Computed values

Formula  Symmetry  Case  Theory  Remark  Result  measured
beta-PbO  -  +1.6% uniaxial strain along [001]  rev-vdW-DF2  doubtful  hole eff. mass (directional harmonic avg.) 2.026 m₀  -
lanthanum gallium aluminum silicide La2GaAl4Si  Amm2  -  DFT-PBEsol  -  atomic volume 20.8 Å^3/atom  -
TiPdCuIn  F-43m  -  PBEsol+DMFT  -  largest paramagnetic-state d-shell local moment at long times 0.190 Bohr magnetons; maximum short-time (τ = 0) d-shell moment 1.660 Bohr magnetons; effective mass enhancement 1.190  -
SnGeSSe3  P21/m  -  B1WC  -  theoretical minimum direct band gap 1.128 eV  -
zirconium boride ZrB12  Fm-3m  +2% biaxial strain in the (001) plane, other dimensions held  DFT-r2SCAN  -  D(E) averaged from about 0.4 eV below to about 0.4 eV above E_F 0.099 states/eV per atom; E_strain 11.14 meV/atom; ⟨σ_∥⟩ (tension positive) 11.03 GPa  -
RuPdSi  P4/nmm  -  DFT-r2SCAN  -  atomic volume 14.8 Å^3/atom  -
intermetallic TiCo2Sn  P4/mmm  -0.5% biaxial strain in the (001) plane  DFT-PBEsol  -  net spin moment 0.35 μB per atom  TiCo2Sn (Fm-3m): net moment 0.492 μB/atom (at 5 K, by SQUID magnetometry, on a polycrystal)
intermetallic MnFe11Pt2Pd2  Amm2  -0.8% biaxial strain in the (100) plane  DFT-PBEsol  -  maximum first-shell Pd–neighbour separation r_max 2.665 Å; relative change in the (100) interplanar spacing 1.052 %  -